Simulation summary

| Formula | Symmetry | Case | lab value | Method | Remark | Result |
|---|---|---|---|---|---|---|
| smirnite (Bi2O2(TeO3)) | - | - | - | r2SCAN meta-GGA | - | shear modulus G 28 GPa; Young's modulus of elasticity 70 GPa |
| Mg3Mo2O7 | Cc, #9 | - | - | r2SCAN+U | - | bulk modulus B 176 GPa |
| KLiBaZnF6 | F-43m | temperature: 300 | - | Boltzmann equation in PET-MAD, on a structure that the potential relaxed and DFT didn't | - | MLIP-BTE fraction of phonon thermal conductivity arising from intermode tunneling at 300 K 25.00 %; proportion of heat-carrying phonon scattering due to 4-phonon interactions at 300 K (Peierls-Boltzmann equation, machine-learning force field) 17.0 %; mean free path above which phonons carry half of the heat at 300 K (Boltzmann transport, machine-learned potential) 6.7 nm; κ_ph(300 K) along a from Boltzmann transport with a machine-learned force field 1.92 W m-1 K-1; b-axis lattice thermal conductivity at 300 K (machine-learned interatomic potential, phonon BTE) 1.92 W m-1 K-1; c-axis κ_lat at 300 K from Boltzmann transport with a machine-learned force field 1.92 W m-1 K-1 |
| Ca3Ir4Ge4 | I-43m, #217 | - | superconducting temperature = 1.8 K (roughly, from the heat capacity, on a polycrystal) | isotropic Eliashberg theory in r2SCAN | - | isotropic Eliashberg T_c (r2SCAN) 4.4 K |
| Ti3SnO8 | Cmmm | - | - | r2SCANh | - | total magnetic moment per atom 0.00 μB per atom |
| Ag2In2SeS3 | C2, #5 | - | - | rev-vdW-DF2 | - | D_calc 5.06 g/cm3; decomposition energy (negative if stable) 2 meV per atom |
| BaGeTeO6 | P312, #149 | - | - | r2SCAN+rVV10 | - | total magnetic moment per atom 0.00 μB per atom |
| Fe4Co3 | R-3m | (10-17) surface | - | r2SCAN meta-GGA | - | surface formation energy 2.61 J m⁻² |
| SrLa8Ir4 | C2/m, #12 | - | - | r2SCAN meta-GGA | - | total magnetic moment per atom 0.00 μB per atom |
| AsS2 | C2/m, #12 | - | - | r2SCAN meta-GGA | - | electronic dielectric permittivity ε_el (r2SCAN meta-GGA) 12.21 |
| La2Pd5Ga3 | Ibam | - | - | r2SCAN meta-GGA | - | spectral bandwidth of optical hyperbolicity 0.00 eV; CIELAB chroma C*_ab 3; lightness L* 77; CIELAB a* 3; b* color value (+ yellow, − blue) 2; smallest principal value of ħω_p 2.51 eV |
| CaZrGeO5 | P-1, #2 | - | - | Boltzmann equation in the hybrid HSE06 | - | coherence fraction κ_C/κ_L at 300 K (HSE06, BTE) 26.44 %; ratio of maximum to minimum directional lattice thermal conductivity at 300 K from the Boltzmann transport equation with HSE06 1.29; smallest principal value of the HSE06 BTE lattice thermal conductivity tensor at 300 K 1.97 W m-1 K-1; mean phonon Γ/ω (HSE06, 300 K) 4.6 %; average lattice thermal conductivity at 300 K from the Boltzmann transport equation (HSE06) 2.30 W m-1 K-1 |
| YMgGa3 | I-4m2, #119 | spin-orbit: if heavy | - | linear response in r2SCAN | - | dimensionless e-ph coupling constant 0.72 |
| Y3MgO | Pm-3m, #221 | - | - | r2SCAN meta-GGA | - | ΔE_f -1.31 eV per atom |
| ZnPdF6 | R-3, #148 | temperature: 300 | - | GGA-PBEsol | - | c-axis lattice thermal conductivity at 300 K (BTE, PBEsol) 7.53 W m-1 K-1 |
| Ho5CuS4 | I4/m, #87 | - | - | r2SCAN meta-GGA | - | atomic volume 21.0 Å³ per atom |
| CuBe2GaS4 | I-4 | - | - | r2SCAN meta-GGA | - | shear modulus G 53 GPa; Young's modulus of elasticity 134 GPa |
| Cu2InAlTe4 | I-4, #82 | - | - | AMSET without the carriers' screening of phonons (r2SCAN's bands fitted to HSE06's, with spin-orbit coupling) | - | μ_p at 600 K from AMSET 70 cm²/Vs; AMSET-calculated p-type power factor maximized over carrier concentration at 600 K 24.3 μW/(cm K²); p-type Seebeck coefficient S (10¹⁹ cm⁻³, 600 K, AMSET) 366 μV/K; dimensionless figure of merit at 600 K, optimized over hole concentration, for an assumed phonon thermal conductivity 0.85; hole mobility μ_h at 600 K along the second-highest-mobility axis (AMSET) 67 cm²/Vs; intrinsic hole–polar-phonon scattering rate at 600 K 45.2 per ps |
| LiInGe2O6(22-1) slab | C2/c, #15 | - | - | r2SCAN+rVV10 | - | surface formation energy 1.10 J m⁻² |
| SmInS3 | Pnma, #62 | temperature: 300 | - | HSE06 hybrid DFT | - | c-axis lattice thermal conductivity at 300 K from the Boltzmann transport equation with HSE06 0.95 W m-1 K-1 |
| Pt4Cu3Ga | Pmmm | - | - | r2SCAN, with independent particles | - | film extinction coefficient at 365 nm 2.87; Re(ñ) of the film at 365 nm 1.87 |
| BiSb2Se4 | Cmcm | - | - | r2SCAN+rVV10 | - | atomic volume 27.4 Å³ per atom |
| chalcopyrite zinc silicon arsenide | - | - | band gap = 1.7 eV | G0W0 with spin-orbit coupling | - | computed VBM–CBM gap 1.85 eV |
| BiGaSe3 | P21/m, #11 | - | - | r2SCAN meta-GGA | - | total magnetic moment per atom 0.00 μB per atom |
| K2VS2F | P2/m, #10 | temperature: 300 | - | r2SCAN meta-GGA | without scattering by spins | LTC in the direction of easiest heat flow at 300 K from the phonon Boltzmann equation at the r2SCAN level 1.57 W m-1 K-1; directionally averaged lattice thermal conductivity κ_l at 300 K for a monoisotopic composition (Peierls–Boltzmann equation, r2SCAN) 0.79 W m-1 K-1; lattice thermal conductivity along the a axis at 300 K from the Boltzmann transport equation with r2SCAN 0.38 W m-1 K-1; b-axis κ_l at T = 300 K obtained by solving the BTE with the r²SCAN functional 1.57 W m-1 K-1; lattice thermal conductivity κ_L in the c direction at 300 K from the phonon BTE with the r2SCAN functional 0.41 W m-1 K-1 |
| Hg3Pb4 | Cm, #8 | - | - | r2SCAN meta-GGA | - | ΔE_f 0.03 eV per atom |
| ScPdBC | P4/nmm, #129 | - | - | r2SCAN meta-GGA | - | second-highest principal plasma energy divided by the highest 0.87; flat-surface absorptance averaged over the solar spectrum 53 %; T_vis (daylight, 10 nm thick film) 33 %; plasmonic quality factor −ε_1/ε_2 at 633 nm 0.00; reflectance at 633 nm 40 %; polarization-dependent reflectance difference (633 nm) 22 points |
| CaIn2Sb2 | P63/mmc, #194 | - | - | Meep, on r2SCAN+rVV10 | - | ER of the wire-grid polarizer (WGP) at 193 nm 8.3 dB; wire-grid polarizer transmittance at 193 nm 26 % |
| Cd3BeS4 | I-42m, #121 | - | - | r2SCAN+rVV10 | - | total magnetic moment per atom 0.00 μB per atom |
| Ag2HgSiTe4 | I-4, #82 | temperature: 600, bands: hse06, carriers: holes, doping: 19 | - | strained cells' levels (r2SCAN, without spin-orbit coupling) | - | DP constant for holes 2.8 eV |
| germanium(IV) sulfide (GeS2) | Fd-3m, #227 | - | - | Boltzmann equation in r2SCAN | - | κ_ph anisotropy ratio (max/min, 300 K, r2SCAN-BTE) 1.00; r2SCAN BTE phonon thermal conductivity κ_ph in the direction of poorest heat conduction at 300 K 5.08 W m-1 K-1; r2SCAN average phonon linewidth-to-frequency ratio at 300 K 2.8 %; κ_l,avg (300 K, phonon BTE, r2SCAN) 5.08 W m-1 K-1 |
| Zr3Ga5 | Cmcm, #63 | gap: HSE06 | - | an index that was given by hand | with an index that was given by hand | mask ΔBF between two pitches 14.7 nm; absorber thickness for OD = 3 at λ = 193 nm 60 nm; dense L/S contrast of the mask 93.2 %; Re(ñ) of the film at 193 nm 0.90; film extinction coefficient at 193 nm 1.90 |